Simulation summary

Calculations on hexagonal Y<sub>5</sub>AlP<sub>6</sub> (P-6m2) with PBEsol yield a density of 3.500 g cm⁻³, a ⟨d<sub>NN</sub>⟩ of 2.667 angstrom, a unit cell dimension a of 4.686 angstrom, a lattice parameter c of 16.40 angstrom and a mean distance between the phosphorus site and the 5 closest atoms of 2.717 angstrom.
Calculations on In2Hf2O7 (C2/m) with PBE yield a density of 6.792 g cm⁻³, a ⟨d<sub>NN</sub>⟩ of 2.001 angstrom, a unit cell dimension a of 6.798 angstrom, a b lattice parameter of 9.232 angstrom, a lattice parameter c of 5.530 angstrom and a conventional unit-cell parameter β of 100.2 deg.
With PBEsol, we obtain for tetragonal TiPd<sub>2</sub>Mg (P4/mmm) a density of 7.552 g cm⁻³, a ⟨d<sub>NN</sub>⟩ of 2.699 angstrom, a unit cell dimension a of 3.101 angstrom, a lattice parameter c of 6.516 angstrom and a mean distance between the magnesium site and the 10 closest atoms of 2.862 angstrom.
With PBE, we obtain for rhombohedral ordered Ga<sub>0.5</sub>In<sub>0.5</sub>N (R-3m) a density of 7.744 g cm⁻³, a ⟨d<sub>NN</sub>⟩ of 2.217 angstrom, a unit cell dimension a of 3.177 angstrom, a lattice parameter c of 15.64 angstrom and a mean distance between the gallium site and the 6 closest atoms of 2.182 angstrom.
With PBEsol, we obtain for orthorhombic ScNbSi<sub>2</sub> (Amm2) a density of 4.950 g cm⁻³, a ⟨d<sub>NN</sub>⟩ of 2.642 angstrom, a unit cell dimension a of 7.696 angstrom, a b lattice parameter of 3.686 angstrom, a lattice parameter c of 4.589 angstrom and a mean distance between the silicon site and the 12 closest atoms of 2.869 angstrom.
With PBEsol, we obtain for orthorhombic FeCoPd<sub>2</sub>B<sub>2</sub> (Fmm2) a density of 9.443 g cm⁻³, a ⟨d<sub>NN</sub>⟩ of 2.231 angstrom, a unit cell dimension a of 4.549 angstrom, a b lattice parameter of 7.368 angstrom, a lattice parameter c of 7.329 angstrom and a mean distance between the palladium site and the 15 closest atoms of 2.601 angstrom.
Calculations on Pb3GeSn2 (Cm) with r²SCAN yield a density of 7.114 g cm⁻³, a ⟨d<sub>NN</sub>⟩ of 2.773 angstrom, a unit cell dimension a of 15.53 angstrom, a b lattice parameter of 4.648 angstrom, a lattice parameter c of 6.673 angstrom and a conventional unit-cell parameter β of 115.4 deg.
With PBEsol, we obtain for zinc-blende InAs (F-43m) (-2% uniaxial strain along [001]) a density of 5.617 g cm⁻³, a ⟨d<sub>NN</sub>⟩ of 2.632 angstrom, a minimum distance from As to its nearest neighbors of 2.632 angstrom, a maximum first-shell As–neighbour separation r<sub>max</sub> of 2.632 angstrom and a ⟨ε<sub>⊥</sub>⟩ of 0.744 %. In the lab, unstrained InAs (F-43m) shows a density of 5.66 g/cm³ (300 K).
With PBE, we obtain for orthorhombic CoAgSi<sub>2</sub> (Pmn2<sub>1</sub>) a density of 6.098 g cm⁻³, a ⟨d<sub>NN</sub>⟩ of 2.348 angstrom, a unit cell dimension a of 2.859 angstrom, a b lattice parameter of 6.497 angstrom, a lattice parameter c of 6.538 angstrom and an avg. 1NN shell distance (Si site) of 2.264 angstrom.
Calculations on tetragonal Ca<sub>2</sub>Pb<sub>3</sub>Ga<sub>3</sub> (P-4m2) with PBEsol yield a density of 7.811 g cm⁻³, a ⟨d<sub>NN</sub>⟩ of 3.191 angstrom, a unit cell dimension a of 4.561 angstrom, a lattice parameter c of 9.307 angstrom and a mean distance between the gallium site and the 12 closest atoms of 3.231 angstrom.
Calculations on trigonal GeBi<sub>4</sub>Te<sub>7</sub> (P-3m1) with rev-vdW-DF2 yield a density of 7.477 g cm⁻³, a ⟨d<sub>NN</sub>⟩ of 3.083 angstrom, a unit cell dimension a of 4.389 angstrom, a lattice parameter c of 23.99 angstrom and a mean distance between the bismuth site and the 6 closest atoms of 3.175 angstrom. Experimentally, it has a density of 7.638 g/cm³ (trigonal, calculated from lattice parameters) and a = 4.36, c = 23.92 Å (powder XRD).
Calculations on tetragonal BaTiO<sub>2</sub>Te (I4mm) with PBEsol yield a density of 6.170 g cm⁻³, a ⟨d<sub>NN</sub>⟩ of 2.338 angstrom, a unit cell dimension a of 3.695 angstrom, a lattice parameter c of 13.59 angstrom and a mean distance between the barium site and the 4 closest atoms of 2.545 angstrom.
With PBEsol, we obtain for monoclinic ordered PdGe<sub>0.5</sub>Si<sub>0.5</sub> (P2<sub>1</sub>) a density of 8.741 g cm⁻³, a ⟨d<sub>NN</sub>⟩ of 2.481 angstrom, a unit cell dimension a of 4.964 angstrom, a b lattice parameter of 4.708 angstrom, a lattice parameter c of 5.129 angstrom and a conventional unit-cell parameter β of 96.41 deg.
With LDA, we obtain for wurtzite zinc monosulfide (P6<sub>3</sub>mc) a density of 4.329 g cm⁻³, a ⟨d<sub>NN</sub>⟩ of 2.297 angstrom, a unit cell dimension a of 3.745 angstrom, a lattice parameter c of 6.154 angstrom and a mean distance between the sulfur site and the 4 closest atoms of 2.298 angstrom. Experimentally, ZnS (P63mc) has a density of 4.09 g/cm³ (wurtzite 2H, X-ray density) and a = 3.82, c = 6.26 Å (hexagonal).
Calculations on Sc2CoSiAs4 (P-6m2) with PBEsol yield a density of 4.370 g cm⁻³, a ⟨d<sub>NN</sub>⟩ of 2.470 angstrom, a unit cell dimension a of 4.123 angstrom, a lattice parameter c of 12.30 angstrom and an avg. 1NN shell distance (As site) of 2.495 angstrom.
With PBEsol, we obtain for MgTe (Fm-3m) (+0.5% biaxial strain in the (001) plane) a density of 4.862 g cm⁻³, a ⟨d<sub>NN</sub>⟩ of 2.946 angstrom, a minimum distance from Te to its nearest neighbors of 2.946 angstrom, a maximum first-shell Te–neighbour separation r<sub>max</sub> of 2.968 angstrom and a perpendicular strain ε<sub>⊥</sub> along the (001) normal of -0.248 %. Experimentally, unstrained MgTe (wurtzite, P63mc) has a density of 3.85 g/cm³.